cubic AuZn3 (space group Pm-3m); hybrid DFT (HSE06); formation enthalpy: -0.1 eV per atom; vs experimental value: AuZn3 (Pm-3n): formation enthalpy = -93.8 kJ/mol (298 K)
rhombohedral F3In3SSe2 (space group R32); optB86b-vdW; calculated lowest direct band-gap energy E_dir: 1.206 eV
TiAg3 (space group P63/mmc); DFT (PBEsol); formation enthalpy: 0.1 eV per atom
trigonal GeSi3Sn2 (space group P3m1); hybrid DFT (HSE06); mean atomic volume: 25 Å^3/atom
tetragonal AgCLu2Ru (space group P4/mmm), in the La2RuAgC lattice; HISS; mean density of states in a window of roughly ±0.2 eV centred on EF: 0.421 states/eV per atom
tetragonal As2Mg2Sr (space group I4/mmm); SCAN; conduction-band effective mass: 0.27 mₑ
orthorhombic ordered RbAuSe0.5Te0.25S0.25 (space group Imm2); DFT (LDA); mean atomic volume: 30 Å^3/atom
MgZr2In (space group Fmmm); DFT (LDA); mean density of states in a window of roughly ±0.4 eV centred on EF: 0.910 states/eV per atom
tetragonal GeSiW (space group P4/mmm); LAK; mean atomic volume: 14 Å^3/atom
cuprite (red copper oxide); DFT (r2SCAN); mean atomic volume: 13 Å^3/atom; vs experimental value: volume = 12.97 Å³/atom (diffraction)
tetragonal BiCa2Sn (space group P4/mmm); BEEF-vdW; calculated bandgap energy: 0.0 eV
monoclinic ordered Cs0.5KRb0.5AuP (space group Pm), +1% isotropic strain within the (001) plane; hybrid DFT (HSE06); calculated lowest direct band-gap energy E_dir: 1.515 eV; energy difference ΔE with respect to the unstrained lattice: 0.341 meV atom⁻¹; ⟨σ∥⟩ (tension positive): 0.171 GPa
tetragonal AlN (aluminium nitride) (space group P42/mnm), +2% biaxial strain parallel to (110), zero out-of-plane strain; B3PW91; calculated bandgap energy: 5.3 eV; vs experimental value: unstrained AlN (hexagonal, P63mc): band gap = 5.9 eV (293 K)
tetragonal GeO4Pb (space group P-421m); PET-OMAD-S (machine-learned potential); lowest optical phonon frequency at Γ (imaginary shown as negative): 82.74 cm⁻¹
tetragonal AuLa2O2 (space group I4/mmm); r2SCAN+rVV10; mean density of states in a window of roughly ±0.2 eV centred on EF: 0.291 states/eV per atom
TiVB4 (space group P6/mmm), 2 + 2 superlattice; DFT (LDA); mean density of states in a window of roughly ±0.4 eV centred on EF: 0.287 states/eV per atom
monoclinic BiNbO4 (bismuth orthoniobate) (space group C2); DD-r2SCANH; calculated lowest direct band-gap energy E_dir: 5.213 eV; median optical transition energy E_med: 8.379 eV; vs experimental value: BiNbO4 (P-1): band gap = 3.36 eV (powder, diffuse reflectance)
orthorhombic TiS2 (titanium disulphide) (space group Pca21); HISS+SOC; calculated lowest direct band-gap energy E_dir: 1.569 eV
CsRb2Mg3H9 (space group R3m); DFT (PBEsol); conduction-band effective mass: 0.38 mₑ
cubic GaPd (space group Pm-3m); r2SCAN+rVV10; calculated bandgap energy: 0.0 eV
rhombohedral Cs3PS3 (space group R3m); r2SCAN+D4; static dielectric constant κ: 8
ZrSSe (space group P-3m1); r2SCAN+D3(BJ); theoretical density: 4.643 g cm⁻³; mean nearest-neighbour distance: 2.604 Å; a-axis lattice constant: 3.728 Å; c-axis lattice parameter: 12.02 Å; mean bond length between the Zr site and its 6 nearest neighbours: 2.626 Å
Mg2Si2PSbAs2 (space group C2), +3% biaxial strain in the (001) plane, other dimensions held; hybrid DFT (HSE06); calculated bandgap energy: 1.6 eV
hexagonal Al3RhTa2 (space group P63/mmc); hybrid DFT (HSE06); single-crystal elastic constant C33: 363.8 GPa; single-crystal elastic constant C44: 124.2 GPa; isotropic Poisson ratio (VRH): 0.248; polycrystalline longitudinal elastic wave velocity vl: 5.891 km/s; S-wave velocity of the polycrystalline material: 3.409 km/s; elastic Debye temperature θD: 455.2 K
tetragonal BaGe2Ni2O7 (space group I4/mmm); AM05 (remark: not the ground state); mean density of states in a window of roughly ±0.4 eV centred on EF: 0.342 states/eV per atom; DOS spin polarization near EF: 4.82 %; maximum spin magnetic moment on a single atom: 1.438 Bohr magnetons
hexagonal AuCaP (space group P63/mmc); DFT (PBEsol); single-crystal elastic constant C44: 31.42 GPa; isotropic Poisson ratio (VRH): 0.289; polycrystalline longitudinal elastic wave velocity vl: 4.192 km/s; S-wave velocity of the polycrystalline material: 2.285 km/s; elastic Debye temperature θD: 278.3 K
monoclinic Br3ClPt (space group Cc); DFT (PBEsol); calculated lowest direct band-gap energy E_dir: 1.002 eV
AgGaSn (space group Fmmm), on the lattice of CuGaSn; BLYP; mean density of states in a window of roughly ±0.2 eV centred on EF: 0.358 states/eV per atom
scheelite-type yttrium vanadate (space group I41/a), -3% biaxial strain parallel to (100), zero out-of-plane strain; DFT (r2SCAN); mean nearest-neighbour distance: 1.807 Å; distance from vanadium to the closest atom in its first coordination shell: 1.707 Å; maximum first-shell V–neighbour separation r_max: 1.713 Å
rhombohedral AsTeY2 (space group R3m); SevenNet-0 (machine-learned potential); formation enthalpy: -1.5 eV per atom
Hg3HfTi2N6 (space group C2/m); DFT (PBEsol); mean atomic volume: 13 Å^3/atom
monoclinic ordered Ba0.5Sr0.5Ge2P2 (space group P2/m); r2SCAN+rVV10; a-axis lattice constant: 6.746 Å; b: 3.904 Å; c-axis lattice parameter: 8.858 Å; theoretical density: 4.704 g cm⁻³; mean nearest-neighbour distance: 2.629 Å; interaxial angle β in the conventional cell: 104.6 deg